SrAg2MnV2O8 (C2/c): theory against experiment

Volume
- calculated, r2SCAN+U: 13.48 Å³/atom
- calculated, HSE06: 13.72 Å³/atom
- lab: 13.45 Å³/atom (diffraction)